Ac1 Cu3 (P6$_{3}$/mmc, #194) by DFT-r2SCAN => volume 20.2 Å³ per atom
Ni3In (P63/mmc) by DFT-PBEsol => volume 12.5 Å³ per atom
In1 Pd3 Sc4 (Im-3m, #229) by DFT-r2SCAN => volume 19.0 Å³ per atom
Ir1 Se1 Sn1 (P2$_{1}$/c, #14) by r2SCAN+rVV10 => volume 20.3 Å³ per atom
MoRu4Al3 (P4/mmm) by DFT-r2SCAN => volume 13.6 Å³ per atom
Fe1 Se5 V2 (Cmcm, #63) by r2SCAN+rVV10 => volume 21.1 Å³ per atom
Be36 C36 N71 P1 (Fmm2, #42) by DFT-r2SCAN => volume 9.6 Å³ per atom
Sc5GeS4 (I4/m) by DFT-r2SCAN => volume 18.4 Å³ per atom
Bi1 In3 Te2 (I4/mmm, #139) by r2SCAN+rVV10 => volume 29.8 Å³ per atom
B2 Co1 Cu2 O6 (P2$_{1}$/c, #14) by r2SCAN+U => volume 10.0 Å³ per atom [measured: volume 9.90 Å³/atom (diffraction)]
C3 Nb2 Tc2 (C2/m, #12) by DFT-r2SCAN => volume 11.9 Å³ per atom
Ag2 Hg1 S3 Se1 Si1 (Pmn2$_{1}$, #31) by r2SCAN+rVV10 => volume 22.7 Å³ per atom
B1 Pd8 (Fm-3m, #225), without spin polarization by DFT-r2SCAN => volume 14.3 Å³ per atom
Cs3 Eu4 Mo8 O32 Rb1 (C2, #5) by DFT-r2SCAN => volume 16.3 Å³ per atom
C1 Si1 V2 (P6$_{3}$/mmc, #194) by DFT-r2SCAN => volume 11.2 Å³ per atom
BaGa2GeS6 (P1) by r2SCAN+rVV10 => volume 23.1 Å³ per atom
O3 P1 Rb1 (P2$_{1}$/c, #14) by DFT-r2SCAN => volume 16.6 Å³ per atom [measured: volume 16.50 Å³/atom (diffraction)]
Cd2 Se3 Te1 Zn2 (C2, #5) by HSE06+D3 => volume 26.1 Å³ per atom
Na7Al2Sb5 (P21/m) by r2SCAN+rVV10 => volume 26.6 Å³ per atom
chalcopyrite CuInS$_{2}$ (I-42d, #122) by r2SCAN+rVV10 => volume 20.9 Å³ per atom [measured: volume 21.20 Å³/atom (diffraction)]
Li1 N16 Zr15 (Im-3m, #229), without spin polarization by DFT-r2SCAN => volume 11.9 Å³ per atom
Bi1 Sc2 Se1 (P6$_{3}$/mmc, #194) by r2SCAN+rVV10 => volume 23.7 Å³ per atom
Al1 Cu1 Mg1 (Imma, #74) by DFT-r2SCAN => volume 15.5 Å³ per atom
Fe9 Ta2 Tm1 (R-3m, #166) by DFT-r2SCAN => volume 13.7 Å³ per atom